Simulation summary

[GW (G0W0@PBE)] 4H-SiC (P6_3mc), initial structure: P63mc, variant 1: calculated band gap = 3.13 eV [lab value: band gap = 3.2 eV (4H, indirect)]
[PBE] ordered In0.5Ga0.5Se0.25Te0.75 (Fmm2): lattice constant a = 6.713 Å, lattice constant b = 11.96 Å, lattice constant c = 12.08 Å, density = 5.689 g/cm³, mean distance to the nearest neighbour = 2.770 Å, shortest distance from Se to its first shell of neighbours = 2.466 Å
[PBE] GaB2N2P (P3m1), on the lattice of AlB2N2P: elastic Debye temperature = 865.7 K
[PBE] VSiC2 (P6_3mc), cell parameters taken from TaSiC2: density of states within about 0.2 eV of the Fermi level = 0.589 states/eV per atom
[SevenNet-0 (machine-learned potential)] Fe2IrNi3B6 (Amm2) (remark: doubtful: it relaxed to a cell whose proportions differ from the given one's by over 8%): bulk modulus = 249 GPa
[PBEsol] V4AlSe8 (F-43m): density of states within about 0.4 eV of the Fermi level = 0.408 states/eV per atom, largest spin moment on one atom = 1.207 μB
[PET-OMAD-S (machine-learned potential)] SrCaNCl (R3m), +1.2% biaxial strain in the (0001) plane: energy relative to the unstrained cell = 2.190 meV/atom, mean in-plane stress, positive in tension = 1.410 GPa
[rigid-ion Morse (force field)] ZrSi2O6 (C222), uniaxially strained by -3% along [010], zero transverse strain: energy relative to the unstrained cell = 6.345 meV/atom, uniaxial stress, positive in tension = -3.667 GPa
[PET-OMat-S (machine-learned potential)] K2S (Fm-3m): volume = 34.7 Å³ per atom [lab value: volume = 33.65 Å³/atom (diffraction)]
[PBEsol] ordered AlP0.5As0.5 (R3m), -1% strain applied along the [1-100] axis: lowest optical phonon at the zone centre (negative if imaginary) = 84.10 cm⁻¹, mean electronic relative permittivity = 8.887, long-wavelength refractive index (mean over directions) = 2.981
[revPBE+D3(BJ)] 1T-SnSe2 (P-3m1), +1.2% biaxial strain in the (0001) plane (remark: without LO-TO splitting): highest zone-center phonon frequency = 239 cm⁻¹
[rev-vdW-DF2] Ge2Al2Te5 (P-3m1), (0001) plane strained biaxially by +1.2%: energy relative to the unstrained cell = 2.230 meV/atom, mean in-plane stress, positive in tension = 1.092 GPa
[PET-OMAD-S (machine-learned potential)] Sr4Cd4Pb3Te3 (Cm): formation energy = -0.60 eV per atom
[LDA] NaYBi6 (P4/mmm): density of states within about 0.2 eV of the Fermi level = 0.484 states/eV per atom
[revPBE+D3(BJ)] NaGaSe2 (P-6m2) (remark: doubtful: the cell isn't fully relaxed): density of states within about 0.2 eV of the Fermi level = 0.534 states/eV per atom
[PBEsol] Zn2SnS3 (P-3m1) (remark: without LO-TO splitting): highest zone-center phonon frequency = 275 cm⁻¹
[PET-OMat-S (machine-learned potential)] NiZnAl2 (P2_1/m), (010) plane strained biaxially by +1%: energy relative to the unstrained cell = 1.503 meV/atom, mean in-plane stress, positive in tension = 1.766 GPa
[PET-MAD-S 1.6 (machine-learned potential)] CsInSeTe (Pmm2): lowest optical phonon at the zone centre (negative if imaginary) = 25.46 cm⁻¹
[LDA] ordered CsZnSbSe0.5S2.5 (Cm): density = 4.599 g/cm³, mean distance to the nearest neighbour = 2.553 Å, lattice constant a = 14.82 Å, lattice constant b = 3.950 Å, lattice constant c = 10.85 Å, β of the conventional cell = 92.03 °
[PBE] V9Ga10Al2 (C2/m): net magnetic moment = 0.00 μB per atom
[MACE-MPA-0 (machine-learned potential)] Ru3IrO8 (Cmmm): shear modulus (Hill average) = 79.18 GPa, Young's modulus (Hill average) = 214.1 GPa, Poisson's ratio (Hill average) = 0.352, longitudinal speed of sound in a polycrystal = 6.650 km/s, transverse speed of sound in a polycrystal = 3.176 km/s, elastic Debye temperature = 478.3 K
[PBEsol] ordered BaZr0.5Ti0.5O3 (P4mm), (001) plane strained biaxially by -3%: energy relative to the unstrained cell = 28.00 meV/atom, mean in-plane stress, positive in tension = -10.77 GPa
[PBE] ordered Mg0.5Cd0.5 (P3m1), (0001) plane strained biaxially by +1.5%: mean in-plane stress, positive in tension = 0.977 GPa
[r2SCAN] HfTaTi2Si4 (Pmm2): lattice constant a = 3.645 Å, lattice constant b = 7.428 Å, lattice constant c = 4.657 Å, density = 7.474 g/cm³, mean distance to the nearest neighbour = 2.591 Å
[PBE] ordered Sn0.375Ge0.625 (P3m1), (0001) plane strained biaxially by -0.5%: volume = 28.5 Å³ per atom
[LAK] YLaAl2O6 (P21/c): mean electron effective mass = 0.53 electron masses
[r2SCAN] wurtzite BP, (0001) plane strained biaxially by -0.5%: mean electron effective mass = 0.34 electron masses [lab value: unstrained BP (zincblende, F-43m): electron mass = 0.67 m_e (300 K)]
[PBEsol] TiNbCo4 (F-43m), (111) plane strained biaxially by +1.2%: net magnetic moment = 0.17 μB per atom
[rigid-ion Morse (force field)] ordered Zr0.5Ti0.5O2 (P2/c), (010) plane strained biaxially by -1%: volume = 12.7 Å³ per atom
[HSE06] CaTiO3 (R3m): calculated smallest direct gap = 4.592 eV [lab value: CaTiO3 (orthorhombic perovskite, Pnma): smallest direct gap = 3.5 eV (Gamma-Gamma, approximate)]
[PBEsol] ordered Hf0.5Ti0.5S2 (P2_1/m): formation energy = -1.41 eV per atom
[revPBE] Mo2AuGa (P4/mmm): formation energy = 0.17 eV per atom